Simulation summary

At the WC level, the (100) face of cadmium mercury sulfide CdHg<sub>2</sub>S<sub>3</sub> in Imm2 (slab thickness = 6.2 Å) shows a calculated electronic band gap of 1.38 eV. At the PBEsol+U level, the (100) face of tetragonal rutile VO<sub>2</sub> (slab thickness = 11.3 Å) shows a DOS within ~0.2 eV of E<sub>F</sub> of 0.212 states/eV per atom, a DOS spin polarization near E<sub>F</sub> of 100 % and a largest atomic spin magnetic moment of 1.433 Bohr magnetons. At the r2SCAN meta-GGA level, a neutral silicon-site vacancy in V<sub>3</sub>SiC in Pnma (40-atom host supercell) shows a DOS within ~0.4 eV of E<sub>F</sub> of 0.628 states/eV per atom. According to HSE06 hybrid DFT, substitutional germanium on the zinc site in wurtzstannite ZnCu<sub>2</sub>SiSe<sub>4</sub> (sublattice concentration 1/4) has a calculated widest DOS gap near the Fermi level E<sub>F</sub> of 1.689 eV and a calculated energy separation between the highest filled and lowest empty states of 1.689 eV. Experimentally, undoped ZnCu2SiSe4 (wurtz-stannite, Pmn21) has a band gap of 2.2 eV (300 K, indirect). According to DFT (PBEsol), the platinum palladium vanadium germanide PtPdV<sub>6</sub>Ge<sub>4</sub> in Pm has a DOS within ~0.4 eV of E<sub>F</sub> of 0.775 states/eV per atom. According to DFT (PBEsol), the (110) face of Sc-Zr-Ru-Ag compound ScZrRuAg in P4mm (slab thickness = 9.0 Å) has a work function Φ of 3.97 eV. According to PBEsol+SOC, a slab model of the (001) surface of yttrium antimonide Y<sub>2</sub>Sb (thickness of about 8 Å, with substitution of the outermost Y by Sc) has a work function Φ of 3.14 eV. According to r2SCAN meta-GGA, the titanium iridium germanide TiIrGe in P-6m2 has a DOS within ~0.4 eV of E<sub>F</sub> of 0.630 states/eV per atom, a polycrystalline shear modulus in the Voigt-Reuss-Hill approximation of 84.95 GPa, a VRH Young's modulus of 224.4 GPa, a C<sub>11</sub> of 387.6 GPa, a C<sub>12</sub> of 232.8 GPa and a C<sub>13</sub> of 79.11 GPa. According to HSE06+D3(BJ), substitutional phosphorus on the sulfur site (site 1 of 3) in Pt<sub>2</sub>HfS<sub>3</sub>Se<sub>3</sub> in P3m1 (sublattice concentration 1/12) (remark: doubtful) has a cell spin magnetic moment of 0.500 Bohr magnetons and a largest atomic spin magnetic moment of 0.073 Bohr magnetons. According to HSE06 hybrid DFT, substitutional titanium on the vanadium site (site 1 of 2) in vanadium molybdenum nitride V<sub>3</sub>Mo<sub>5</sub>N<sub>8</sub> in P-6m2 (doped with 16.7% titanium) has a DOS spin polarization near E<sub>F</sub> of -20.43 %, a cell spin magnetic moment of 7.569 Bohr magnetons and a largest atomic spin magnetic moment of 1.514 Bohr magnetons. According to r²SCAN+D3(BJ), substitutional molybdenum on the tantalum site in 1T-TaS<sub>2</sub> in P-3m1 (sublattice concentration 1/9) has a lattice parameter a of 3.357 Å, a lattice parameter c of 5.954 Å and a change in average atomic volume of 0.104 %. At the r²SCAN-L level, a neutral Ni vacancy in NiCu2Si in I-4m2 (32-atom cell) shows a DOS within ~0.4 eV of E<sub>F</sub> of 0.406 states/eV per atom. At the GAM level, a neutral Ga-on-Se antisite (site 6 of 6) in In7GaTe2Se6 in P3m1 (48-atom cell, from the pure elements) (remark: doubtful: it includes the strain energy of another functional's geometry) shows an E<sub>f</sub> of 2.88 eV. At the r2SCAN meta-GGA level, a neutral selenium-site vacancy (site 2 of 4) in ZnCdSSe in Pm (32-atom host supercell) shows an average outward displacement of the defect's nearest neighbors of -0.218 Å and a maximum displacement of a host atom from its unrelaxed position of 0.813 Å. According to DFT (PBEsol), Fe2NiGa in F-43m (remark: without LO-TO splitting) has an ω<sub>max</sub>(Γ) of 270 cm^-1. According to WC, substitutional chlorine on the tellurium site (site 1 of 2) in barium indium telluride BaIn<sub>2</sub>Te<sub>4</sub> in Cccm (sublattice concentration 1/16) has a calculated widest DOS gap near the Fermi level E<sub>F</sub> of 0.953 eV and a calculated energy separation between the highest filled and lowest empty states of 0.000 eV. At the N12-SX level, the (0001) face of niobium oxide Nb<sub>2</sub>O<sub>3</sub> in R-3 (slab thickness = 9.6 Å) shows an ionization potential of 5.02 eV. At the DFT (PBEsol) level, a titanium dopant on an indium site in Al2GaInO6 in R-3, No. 148 (1 in 4) shows a substitutional energy of -2.93 eV. At the r2SCAN meta-GGA level, substitutional copper on the silver site in silver zinc gallium sulfide AgZnGaS<sub>3</sub> in Cm (sublattice concentration 1/6) shows a calculated widest DOS gap near the Fermi level E<sub>F</sub> of 1.123 eV and a calculated energy separation between the highest filled and lowest empty states of 1.123 eV. According to HSE06 hybrid DFT, a neutral Zr vacancy in Hf2ZrC3 in P-3m1 (36-atom cell) has a DOS within ~0.4 eV of E<sub>F</sub> of 0.240 states/eV per atom. According to DFT (PBEsol), Fe substituting for Pt in Cs2PtH4 in P42/mnm (1 in 4) has a cell spin magnetic moment of 2 Bohr magnetons and a largest atomic spin magnetic moment of 1.981 Bohr magnetons. According to r2SCAN meta-GGA, a neutral Al vacancy (next to 2 As and 2 Sb) in Ga2Al2AsSb3 in P1 (32-atom cell) has an average outward displacement of the defect's nearest neighbors of -0.173 Å and a maximum displacement of a host atom from its unrelaxed position of 0.322 Å. At the GW (G₀W₀@HSE06) level, Ga<sub>3</sub>InPSb<sub>3</sub> in Amm2 shows a calculated widest DOS gap near the Fermi level E<sub>F</sub> of 0.626 eV and a calculated energy separation between the highest filled and lowest empty states of 0.626 eV. According to PET-OMAD-S+D3(BJ) (machine-learned potential), the magnesium iodide MgI<sub>2</sub> in P3m1 has an E<sub>f</sub> of -1.42 eV/atom. As measured, MgI2 (P-3m1) has a formation enthalpy of -364.1 kJ/mol (quoted from a thermochemical compilation).